With the Boltzmann equation for a metal (on r2SCAN's electron-phonon coupling, with PBEsol's spin-orbit correction), we obtain for Pd6PaLi in P4/mmm a r2SCAN electron mean free path at 300 K, including any spin-orbit correction of 18.2 nm, a resistivity due to electron-phonon scattering at 300 K of 13.30 μΩ cm, a 300 K resistivity of 8-nm-wide square nanowires from r2SCAN, corrected for spin-orbit interaction where applicable of 37.0 μΩ cm, an electron transport relaxation time τtr at 300 K (Drude model, r2SCAN, incl. any SOC correction) of 29.1 fs, a maximum-to-minimum directional resistivity ratio from r2SCAN with any spin-orbit coupling correction of 1.44 and a phonon-limited resistivity at 300 K along the most conductive direction (r2SCAN, with any spin-orbit correction) of 11.94 μΩ cm.

With phonons alone in r2SCAN, at 300 K, we obtain for Ti3SiO in Cmcm a r2SCAN electron mean free path at 300 K, including any spin-orbit correction of 7.1 nm and a resistivity due to electron-phonon scattering at 300 K of 30.09 μΩ cm.

Calculations on Er5Si3 in P6_3/mcm with phonons alone in r2SCAN, at 300 K yield a r2SCAN electron mean free path at 300 K, including any spin-orbit correction of 3.9 nm and a phonon contribution to the electrical resistivity at 300 K at the r2SCAN level, with any spin-orbit coupling (SOC) correction included of 110.09 μΩ cm.

With the Boltzmann equation for a metal (on r2SCAN's electron-phonon coupling, with PBEsol's spin-orbit correction), we obtain for Pt2Ba in Fd-3m a r2SCAN electron mean free path at 300 K, including any spin-orbit correction of 8.4 nm, a phonon contribution to the electrical resistivity at 300 K at the r2SCAN level, with any spin-orbit coupling (SOC) correction included of 32.73 μΩ cm, a 300 K resistivity of 8-nm-wide square nanowires from r2SCAN, corrected for spin-orbit interaction where applicable of 66.4 μΩ cm, an electron transport relaxation time τtr at 300 K (Drude model, r2SCAN, incl. any SOC correction) of 14.8 fs, a maximum-to-minimum directional resistivity ratio from r2SCAN with any spin-orbit coupling correction of 1.00 and a phonon-limited resistivity at 300 K along the most conductive direction (r2SCAN, with any spin-orbit correction) of 32.73 μΩ cm.

Calculations on Sn2AgTh in I4/mmm with the Boltzmann equation for a metal (on r2SCAN's electron-phonon coupling, with PBEsol's spin-orbit correction) yield a r2SCAN electron mean free path at 300 K, including any spin-orbit correction of 5.5 nm, a phonon contribution to the electrical resistivity at 300 K at the r2SCAN level, with any spin-orbit coupling (SOC) correction included of 41.48 μΩ cm, a 300 K resistivity of 8-nm-wide square nanowires from r2SCAN, corrected for spin-orbit interaction where applicable of 57.4 μΩ cm, an electron mean free time in the Drude model at 300 K of 9.03 fs, a maximum-to-minimum directional resistivity ratio from r2SCAN with any spin-orbit coupling correction of 1.88 and a phonon-limited resistivity at 300 K along the most conductive direction (r2SCAN, with any spin-orbit correction) of 35.02 μΩ cm.

Calculations on TaW3 in Fm-3m with the Boltzmann equation for a metal (on r2SCAN's electron-phonon coupling, with PBEsol's spin-orbit correction) yield a r2SCAN electron mean free path at 300 K, including any spin-orbit correction of 23.2 nm, a phonon contribution to the electrical resistivity at 300 K at the r2SCAN level, with any spin-orbit coupling (SOC) correction included of 5.05 μΩ cm, a 300 K resistivity of 8-nm-wide square nanowires from r2SCAN, corrected for spin-orbit interaction where applicable of 21.3 μΩ cm, an electron transport relaxation time τtr at 300 K (Drude model, r2SCAN, incl. any SOC correction) of 22.2 fs, a maximum-to-minimum directional resistivity ratio from r2SCAN with any spin-orbit coupling correction of 1.00 and a phonon-limited resistivity at 300 K along the most conductive direction (r2SCAN, with any spin-orbit correction) of 5.05 μΩ cm.

With phonons alone in r2SCAN, at 300 K, we obtain for Ti3CSe in Cmcm a r2SCAN electron mean free path at 300 K, including any spin-orbit correction of 4.5 nm and a resistivity due to electron-phonon scattering at 300 K of 62.12 μΩ cm.

With phonons alone in r2SCAN, at 300 K, we obtain for Al2Y5O2 in Imma a r2SCAN electron mean free path at 300 K, including any spin-orbit correction of 3.0 nm and a phonon contribution to the electrical resistivity at 300 K at the r2SCAN level, with any spin-orbit coupling (SOC) correction included of 124.19 μΩ cm.

Calculations on In5CdTm2 in Pbam with phonons alone in r2SCAN, at 300 K yield a r2SCAN electron mean free path at 300 K, including any spin-orbit correction of 12.3 nm and a resistivity due to electron-phonon scattering at 300 K of 14.56 μΩ cm.

Calculations on In2Y5O2 in Imma with phonons alone in r2SCAN, at 300 K yield a r2SCAN electron mean free path at 300 K, including any spin-orbit correction of 3.7 nm and a phonon contribution to the electrical resistivity at 300 K at the r2SCAN level, with any spin-orbit coupling (SOC) correction included of 110.86 μΩ cm.

Calculations on omega-Hf with the Boltzmann equation for a metal (on r2SCAN's electron-phonon coupling, with PBEsol's spin-orbit correction) yield a r2SCAN electron mean free path at 300 K, including any spin-orbit correction of 4.8 nm, a phonon contribution to the electrical resistivity at 300 K at the r2SCAN level, with any spin-orbit coupling (SOC) correction included of 41.39 μΩ cm, a 300 K resistivity of 8-nm-wide square nanowires from r2SCAN, corrected for spin-orbit interaction where applicable of 59.2 μΩ cm, an electron transport relaxation time τtr at 300 K (Drude model, r2SCAN, incl. any SOC correction) of 11.3 fs, a ratio of the largest to the smallest principal resistivity of 1.17 and a phonon-limited resistivity along the most conductive direction at 300 K of 39.39 μΩ cm.

Calculations on CaCu5-type Cu5Sr with phonons alone in r2SCAN, at 300 K yield a r2SCAN electron mean free path at 300 K, including any spin-orbit correction of 12.2 nm and a phonon contribution to the electrical resistivity at 300 K at the r2SCAN level, with any spin-orbit coupling (SOC) correction included of 10.27 μΩ cm.

With the Boltzmann equation for a metal (on r2SCAN's electron-phonon coupling, with PBEsol's spin-orbit correction), we obtain for V2TaC in Cmcm a r2SCAN electron mean free path at 300 K, including any spin-orbit correction of 10.4 nm, a resistivity due to electron-phonon scattering at 300 K of 15.23 μΩ cm, a 300 K resistivity of 8-nm-wide square nanowires from r2SCAN, corrected for spin-orbit interaction where applicable of 35.0 μΩ cm, an electron transport relaxation time τtr at 300 K (Drude model, r2SCAN, incl. any SOC correction) of 21.1 fs, a maximum-to-minimum directional resistivity ratio from r2SCAN with any spin-orbit coupling correction of 1.05 and a phonon-limited resistivity at 300 K along the most conductive direction (r2SCAN, with any spin-orbit correction) of 14.83 μΩ cm.

With phonons alone in r2SCAN, at 300 K, we obtain for TiNb3C4 in Cmmm a r2SCAN electron mean free path at 300 K, including any spin-orbit correction of 4.0 nm and a phonon contribution to the electrical resistivity at 300 K at the r2SCAN level, with any spin-orbit coupling (SOC) correction included of 22.50 μΩ cm.

Calculations on InPd in Pm-3m with phonons alone in r2SCAN, at 300 K yield a r2SCAN electron mean free path at 300 K, including any spin-orbit correction of 9.8 nm and a phonon contribution to the electrical resistivity at 300 K at the r2SCAN level, with any spin-orbit coupling (SOC) correction included of 10.34 μΩ cm.

With phonons alone in r2SCAN, at 300 K, we obtain for Zr3SiC in Cmcm a r2SCAN electron mean free path at 300 K, including any spin-orbit correction of 4.9 nm and a phonon contribution to the electrical resistivity at 300 K at the r2SCAN level, with any spin-orbit coupling (SOC) correction included of 31.81 μΩ cm.

Calculations on δ′-Ti2N in I41/amd with phonons alone in r2SCAN, at 300 K yield a r2SCAN electron mean free path at 300 K, including any spin-orbit correction of 5.2 nm and a phonon contribution to the electrical resistivity at 300 K at the r2SCAN level, with any spin-orbit coupling (SOC) correction included of 38.29 μΩ cm.

Calculations on AlMoB MAB phase in Cmcm with phonons alone in r2SCAN, at 300 K yield a r2SCAN electron mean free path at 300 K, including any spin-orbit correction of 12.1 nm and a resistivity due to electron-phonon scattering at 300 K of 21.56 μΩ cm. In experiments on it, the resistivity is 64 μΩ cm (single crystal, 300 K).

With the Boltzmann equation for a metal (on r2SCAN's electron-phonon coupling, with PBEsol's spin-orbit correction), we obtain for Si3Te4 in R-3m a r2SCAN electron mean free path at 300 K, including any spin-orbit correction of 3.9 nm, a phonon contribution to the electrical resistivity at 300 K at the r2SCAN level, with any spin-orbit coupling (SOC) correction included of 76.47 μΩ cm, a 300 K resistivity of 8-nm-wide square nanowires from r2SCAN, corrected for spin-orbit interaction where applicable of 71.8 μΩ cm, an electron transport relaxation time τtr at 300 K (Drude model, r2SCAN, incl. any SOC correction) of 5.9 fs, a ratio of the largest to the smallest principal resistivity of 5.68 and a phonon-limited resistivity along the most conductive direction at 300 K of 55.46 μΩ cm.

Calculations on L12 Ni3Ge with phonons alone in r2SCAN, at 300 K yield a r2SCAN electron mean free path at 300 K, including any spin-orbit correction of 10.3 nm and a phonon contribution to the electrical resistivity at 300 K at the r2SCAN level, with any spin-orbit coupling (SOC) correction included of 37.79 μΩ cm.

With the Boltzmann equation for a metal (on r2SCAN's electron-phonon coupling, with PBEsol's spin-orbit correction), we obtain for Hf6ON2 in P-31m a r2SCAN electron mean free path at 300 K, including any spin-orbit correction of 2.0 nm, a phonon contribution to the electrical resistivity at 300 K at the r2SCAN level, with any spin-orbit coupling (SOC) correction included of 132.59 μΩ cm, a 300 K resistivity of 8-nm-wide square nanowires from r2SCAN, corrected for spin-orbit interaction where applicable of 164.4 μΩ cm, an electron transport relaxation time τtr at 300 K (Drude model, r2SCAN, incl. any SOC correction) of 6.8 fs, a maximum-to-minimum directional resistivity ratio from r2SCAN with any spin-orbit coupling correction of 1.16 and a phonon-limited resistivity at 300 K along the most conductive direction (r2SCAN, with any spin-orbit correction) of 126.58 μΩ cm.

Calculations on La3MgO in Pm-3m with phonons alone in r2SCAN, at 300 K yield a r2SCAN electron mean free path at 300 K, including any spin-orbit correction of 5.4 nm and a phonon contribution to the electrical resistivity at 300 K at the r2SCAN level, with any spin-orbit coupling (SOC) correction included of 26.02 μΩ cm.

With the Boltzmann equation for a metal (on r2SCAN's electron-phonon coupling, with PBEsol's spin-orbit correction), we obtain for AuPt2 in P-3m1 a r2SCAN electron mean free path at 300 K, including any spin-orbit correction of 7.2 nm, a resistivity due to electron-phonon scattering at 300 K of 12.43 μΩ cm, a 300 K resistivity of 8-nm-wide square nanowires from r2SCAN, corrected for spin-orbit interaction where applicable of 18.4 μΩ cm, an electron transport relaxation time τtr at 300 K (Drude model, r2SCAN, incl. any SOC correction) of 10.7 fs, a maximum-to-minimum directional resistivity ratio from r2SCAN with any spin-orbit coupling correction of 1.13 and a phonon-limited resistivity at 300 K along the most conductive direction (r2SCAN, with any spin-orbit correction) of 11.96 μΩ cm.

With phonons alone in r2SCAN, at 300 K, we obtain for NiCo3Si8 in Pm-3m a r2SCAN electron mean free path at 300 K, including any spin-orbit correction of 15.3 nm and a phonon contribution to the electrical resistivity at 300 K at the r2SCAN level, with any spin-orbit coupling (SOC) correction included of 8.55 μΩ cm.

Calculations on AlB2-type ZrB2 in P6/mmm with phonons alone in r2SCAN, at 300 K yield a r2SCAN electron mean free path at 300 K, including any spin-orbit correction of 47.2 nm and a phonon contribution to the electrical resistivity at 300 K at the r2SCAN level, with any spin-orbit coupling (SOC) correction included of 5.16 μΩ cm.

With the Boltzmann equation for a metal (on r2SCAN's electron-phonon coupling, with PBEsol's spin-orbit correction), we obtain for Ti3TaC4 in Pm-3m a r2SCAN electron mean free path at 300 K, including any spin-orbit correction of 9.3 nm, a phonon contribution to the electrical resistivity at 300 K at the r2SCAN level, with any spin-orbit coupling (SOC) correction included of 14.86 μΩ cm, a 300 K resistivity of 8-nm-wide square nanowires from r2SCAN, corrected for spin-orbit interaction where applicable of 21.7 μΩ cm, an electron mean free time in the Drude model at 300 K of 12.2 fs, a maximum-to-minimum directional resistivity ratio from r2SCAN with any spin-orbit coupling correction of 1.00 and a phonon-limited resistivity at 300 K along the most conductive direction (r2SCAN, with any spin-orbit correction) of 14.86 μΩ cm.

With the Boltzmann equation for a metal (on r2SCAN's electron-phonon coupling, with PBEsol's spin-orbit correction), we obtain for PdHfLi in P4/nmm a r2SCAN electron mean free path at 300 K, including any spin-orbit correction of 11.9 nm, a resistivity due to electron-phonon scattering at 300 K of 19.72 μΩ cm, a 300 K resistivity of 8-nm-wide square nanowires from r2SCAN, corrected for spin-orbit interaction where applicable of 37.6 μΩ cm, an electron transport relaxation time τtr at 300 K (Drude model, r2SCAN, incl. any SOC correction) of 19.9 fs, a maximum-to-minimum directional resistivity ratio from r2SCAN with any spin-orbit coupling correction of 1.34 and a phonon-limited resistivity at 300 K along the most conductive direction (r2SCAN, with any spin-orbit correction) of 18.05 μΩ cm.

With phonons alone in r2SCAN, at 300 K, we obtain for MoYC2 in Pnma a r2SCAN electron mean free path at 300 K, including any spin-orbit correction of 4.8 nm and a resistivity due to electron-phonon scattering at 300 K of 48.93 μΩ cm.

With the Boltzmann equation for a metal (on r2SCAN's electron-phonon coupling, with PBEsol's spin-orbit correction), we obtain for mitrofanovite Pt3Te4 a r2SCAN electron mean free path at 300 K, including any spin-orbit correction of 10.1 nm, a phonon contribution to the electrical resistivity at 300 K at the r2SCAN level, with any spin-orbit coupling (SOC) correction included of 23.34 μΩ cm, a 300 K resistivity of 8-nm-wide square nanowires from r2SCAN, corrected for spin-orbit interaction where applicable of 35.6 μΩ cm, an electron mean free time in the Drude model at 300 K of 14.8 fs, a maximum-to-minimum directional resistivity ratio from r2SCAN with any spin-orbit coupling correction of 3.73 and a phonon-limited resistivity at 300 K along the most conductive direction (r2SCAN, with any spin-orbit correction) of 17.64 μΩ cm.

With phonons alone in r2SCAN, at 300 K, we obtain for rock-salt ZrC in Fm-3m a r2SCAN electron mean free path at 300 K, including any spin-orbit correction of 20.5 nm and a resistivity due to electron-phonon scattering at 300 K of 18.22 μΩ cm. Experimentally, it has a resistivity of 63.4 μΩ cm (fcc).

Calculations on Hf4N5 in I4/m with the Boltzmann equation for a metal (on r2SCAN's electron-phonon coupling, with PBEsol's spin-orbit correction) yield a r2SCAN electron mean free path at 300 K, including any spin-orbit correction of 4.5 nm, a phonon contribution to the electrical resistivity at 300 K at the r2SCAN level, with any spin-orbit coupling (SOC) correction included of 59.64 μΩ cm, a 300 K resistivity of 8-nm-wide square nanowires from r2SCAN, corrected for spin-orbit interaction where applicable of 68.9 μΩ cm, an electron transport relaxation time τtr at 300 K (Drude model, r2SCAN, incl. any SOC correction) of 6.0 fs, a ratio of the largest to the smallest principal resistivity of 1.42 and a phonon-limited resistivity along the most conductive direction at 300 K of 47.78 μΩ cm.

With the Boltzmann equation for a metal (on r2SCAN's electron-phonon coupling, with PBEsol's spin-orbit correction), we obtain for Ta6RhAu in Pm-3 a r2SCAN electron mean free path at 300 K, including any spin-orbit correction of 2.2 nm, a phonon contribution to the electrical resistivity at 300 K at the r2SCAN level, with any spin-orbit coupling (SOC) correction included of 116.55 μΩ cm, a 300 K resistivity of 8-nm-wide square nanowires from r2SCAN, corrected for spin-orbit interaction where applicable of 141.4 μΩ cm, an electron mean free time in the Drude model at 300 K of 5.87 fs, a maximum-to-minimum directional resistivity ratio from r2SCAN with any spin-orbit coupling correction of 1.00 and a phonon-limited resistivity at 300 K along the most conductive direction (r2SCAN, with any spin-orbit correction) of 116.55 μΩ cm.